Calculated properties

1. Au$_{3}$Cu$_{5}$ in Cmmm, under an applied pressure of 3 GPa: PET-MAD-S 1.6 (machine-learned potential) atomic volume 14 Å³/atom
2. CaAlGa3O7 in P1, +2% uniaxial strain along [010]: DFT (PBEsol) (remark: doubtful: the cell isn't fully relaxed) atomic volume 13 Å³/atom
3. Ga$_{3}$B$_{4}$P$_{7}$ in I$\bar{4}$m2, under an applied pressure of 3 GPa: HSE06 hybrid DFT atomic volume 15 Å³/atom
4. YRh$_{3}$B$_{2}$ in P6/mmm: PET-MAD-S 1.6 (machine-learned potential) atomic volume 13 Å³/atom
5. Sc$_{4}$Ir$_{2}$Pt in R$\bar{3}$m: HISS atomic volume 19 Å³/atom
6. TaFe$_{3}$Ni$_{2}$ in Fmm2: BEEF-vdW atomic volume 13 Å³/atom
7. Ca2Al2Se5 in P-3m1, +1.5% biaxial strain in the (0001) plane: HSE06+D3 atomic volume 26 Å³/atom
8. NiAgBi$_{4}$ in P4/mmm: DFT-LDA atomic volume 25 Å³/atom
9. Y2HfP3 in I4/mmm: HSE06 hybrid DFT atomic volume 21 Å³/atom
10. Cs2PbF6 in P-3m1: HSE06 hybrid DFT atomic volume 21 Å³/atom
11. Nb$_{5}$VN$_{3}$ in Cm: PET-OMat-S (machine-learned potential) atomic volume 13 Å³/atom
12. NbIr$_{3}$ in R$\bar{3}$m: r2SCAN meta-GGA atomic volume 15 Å³/atom [observed: NbIr3 (Pm-3m): volume = 14.72 Å³/atom (diffraction)]